{"compound": "strontium holmium rhodium oxide Sr3HoRhO6", "space_group": "R-3c", "method": "r²SCAN+rVV10", "enthalpy of formation [eV/atom]": -2.91}
{"compound": "Mg2Mn3O8", "space_group": "P63mc", "method": "r²SCAN+U", "remark": "without scattering by spins", "BTE-calculated LTC along the a axis at room temperature using r2SCAN+U [W/(m K)]": 23.71, "κ_lat,b (300 K, BTE, r²SCAN+U) [W/(m K)]": 23.71, "κL along c at room temperature (r2SCAN+U, phonon BTE) [W/(m K)]": 10.44, "r2SCAN+U Boltzmann-transport lattice thermal conductivity κl along the highest-κ direction at room temperature [W/(m K)]": 23.71, "directionally averaged isotopically pure lattice thermal conductivity κ_lat at room temperature from the Boltzmann transport equation with r²SCAN+U [W/(m K)]": 19.42}
{"compound": "L11 PtPd", "method": "r²SCAN", "remark": "the magnetic order is undecided", "maximum atomic magnetic moment μ_max [Bohr magnetons]": 0.40, "saturation magnetization [T]": 0.28, "unsigned degree of spin polarisation at EF [%]": 29, "energy advantage of parallel spin alignment over the best alternative arrangement [meV per magnetic atom]": 3}
{"compound": "Tb3ThN4", "space_group": "Cmmm", "system": "(010) surface", "method": "r²SCAN", "γ_surf [J m-2]": 1.13}
{"compound": "Bi2O3 (bismuth(III) oxide)", "space_group": "P-421c", "method": "r²SCAN+rVV10", "K0 [GPa]": 42, "measured": "bulk modulus 38 GPa (powder, synchrotron X-ray diffraction in a diamond anvil cell)"}
{"compound": "MgAg2SiS4", "space_group": "Pc", "system": "(010)-oriented surface", "method": "r²SCAN+rVV10", "γ_surf [J m-2]": 0.48}
{"compound": "CuGePS", "space_group": "Pca21", "method": "r²SCAN+rVV10", "K0 [GPa]": 88}
{"compound": "barium vanadium nitride Ba4VN4", "space_group": "P-1", "system": "temperature: 600, bands: hse06", "method": "Boltzmann transport at a constant relaxation time (r²SCAN's bands fitted to HSE06's, with spin-orbit coupling)", "Seebeck coefficient S at 600 K and zero doping [μV/K]": -45}
{"compound": "Mg3Te2Se", "space_group": "Cmc21", "method": "r²SCAN with independent particles and HSE06's gap, where absorption reaches 1 per μm", "photon energy at α = 1 × 10⁴ cm⁻¹ [eV]": 3.43}
{"compound": "Mg2CdTe3", "space_group": "Cc", "method": "Boltzmann equation in r²SCAN", "max/min LTC anisotropy at room temperature (DFT-r2SCAN + BTE)": 1.16, "κ_lat along the lowest-conductivity axis (T = 300 K, BTE, r²SCAN) [W/(m K)]": 4.73, "mean phonon Γ/ω at room temperature (r2SCAN BTE) [%]": 1.09, "average κL at room temperature (BTE, r2SCAN) [W/(m K)]": 5.00, "r2SCAN orientationally averaged lattice thermal conductivity κ_lat for 20 nm grains at room temperature [W/(m K)]": 1.16}
{"compound": "CaRhAl intermetallic", "space_group": "Pnma", "method": "r²SCAN", "K0 [GPa]": 83}
{"compound": "BaBi2Nb2O9", "space_group": "I4/mmm", "method": "HSEsol", "enthalpy of formation [eV/atom]": -2.35}